First-principles data

compound; space group; case; theory; remark; result; experiment
tetragonal Ti3In; I4/mmm, no. 139; +2% uniaxial strain along [001], other dimensions held; MACE-MPA-0 (machine-learned potential); without LO-TO splitting; highest zone-center phonon frequency 186 cm-1; -
monoclinic InAlTe3; C2/m, no. 12; -; BEEF-vdW; -; calculated band gap 0.43 eV; -
orthorhombic SiSe2; -; -; HSE06+BSE; -; binding energy of the lowest direct exciton 0.507 eV; -
trigonal Hf2N2Se; P-3m1, no. 164; -; QSGW; -; calculated smallest direct gap 2.904 eV; -
tetragonal Cu3Ag; I4/mmm, no. 139; -; optB86b-vdW; -; "density of states within about 0.2 eV of the Fermi level 0.290 states/eV per atom; mean Fermi velocity 11.02 10⁵ m/s"; -
tetragonal ordered Hg0.5Cd0.25Zn0.25Te; I-4, no. 82; -; r2SCAN; -; mean electron effective mass 0.04 m_e; -
Ca3AgMg2; P4/mmm; on the lattice of Ca3AgIn2; r2SCAN; -; "resistivity from phonons at 300 K (in the basal plane) 10.74 μΩ cm; resistivity from phonons at 300 K (along c) 12.51 μΩ cm; electron-phonon coupling constant λ 0.281; electrons' mean free path at 300 K 10.97 nm"; -
monoclinic ZnPb3S4; C2/m, no. 12; -; r2SCAN; doubtful: it relaxed to a cell whose proportions differ from the given one's by over 8%; mean electron effective mass 0.24 m_e; -
Be2Cd3Se5; R3m; -; PBEsol; -; lowest optical phonon at the zone centre (negative if imaginary) 23.52 cm⁻¹; -
rhombohedral Pb3Zn2Se5; R3m, no. 160; -1% biaxial strain in the (0001) plane; rVV10; without LO-TO splitting; highest zone-center phonon frequency 225 cm-1; -
YPtInAl4; P4/mmm; -; PBEsol; -; "elastic constant C33 178.4 GPa; elastic constant C44 38.43 GPa; Poisson's ratio (Hill average) 0.271; longitudinal speed of sound in a polycrystal 5.114 km/s; transverse speed of sound in a polycrystal 2.866 km/s; elastic Debye temperature 356.8 K"; -
tetragonal La2NiAg; P4/mmm, no. 123; -; PBEsol; without LO-TO splitting; highest zone-center phonon frequency 115 cm-1; -
trigonal NiSe2; P-3m1, no. 164; -; PBEsol+DMFT; -; "largest lasting moment of a d shell in the paramagnet 0.074 μB; largest instantaneous moment of a d shell 1.083 μB; mass enhancement of the quasiparticles 1.151"; -
tetragonal HfCu5Al; P4/mmm, no. 123; -; LDA; -; volume 13.7 Å³/atom; -
tetragonal KAuS2; P4/mbm, no. 127; -; HSE06; -; "calculated smallest direct gap 2.511 eV; hole mass (harmonic mean over directions) 2.145 m_e"; -
orthorhombic MgZn5Te6; Pmm2, no. 25; -; PBEsol+D3; -; mean electron effective mass 0.09 m_e; -
tetragonal YMn2GeSi; I4mm, no. 107; -; PBEsol; -; "density of states within about 0.2 eV of the Fermi level 0.571 states/eV per atom; spin polarisation near the Fermi level -17.41 %; largest spin moment on one atom 1.862 μB"; -
cubic CsAu; Fm-3m, no. 225; -; LDA; -; calculated band gap 1.54 eV; CsAu (Pm-3m): optical gap 2.5 eV (strong excitonic absorption threshold, weaker absorption at lower energies, optical absorption)
tetragonal BeZnSn2N4; I-4, no. 82; -; PET-MAD-S 1.6+D3(BJ) (machine-learned potential); -; lowest optical phonon at the zone centre (negative if imaginary) 156.2 cm⁻¹; -
tetragonal ordered Mg0.25Cd0.75S; I-42m, no. 121; -; HSEsol; -; highest zone-centre vibration of the computed cell 346.0 cm⁻¹; -
tetragonal ordered Cs0.5Rb0.5MgSb; P4mm, no. 99; -; r2SCAN; -; hole mass (harmonic mean over directions) 0.524 m_e; -
hexagonal TiMo3Ru4; P-6m2, no. 187; -; PBEsol; without LO-TO splitting; highest zone-center phonon frequency 248 cm-1; -
monoclinic MoP2; C2/m, no. 12; -; PET-OMAD-S (machine-learned potential); -; volume 14.3 Å³/atom; -
hexagonal Ni3In; P6_3/mmc, no. 194; -; HSE06; -; calculated band gap 0.00 eV; band gap 0 eV (a metal, no gap)